First-principles data

1. Pb2ZnWO6 in I4/m, at 6 GPa: HSE06 calculated band gap Eg 3.38 eV
2. monoclinic HfZrMo4O16 in C2, no. 5, biaxially strained by -0.5% in the (001) plane: PET-OMAD-S (machine-learned potential) strain energy Es 0.353 meV/atom, average in-plane stress (tensile positive) -0.925 GPa
3. orthorhombic C6H2Cl2N2O in P2_12_12_1, no. 19: rVV10 (remark: without LO-TO splitting) top zone-centre optical mode 3137 cm^-1
4. orthorhombic HfRh5 in Cmmm, no. 65, pressurized to 4 GPa: PBEsol DOS within ~0.2 eV of EF 1.100 states/eV per atom
5. monoclinic TaPt3Se8 in C2/m, no. 12, uniaxial strain ε = -0.8% along [001]: HSE03 DOS within ~0.4 eV of EF 0.219 states/eV per atom
6. R-niobia: PBEsol average volume per atom 13.9 Å³ per atom [expt.: volume = 14.64 Å³/atom (diffraction)]
7. Bi2Sb2Se3Te3 in P2/m: r2SCAN50 calculated band gap Eg 1.77 eV
8. hexagonal Sr2In in P-62m, no. 189: WC incompressibility 25 GPa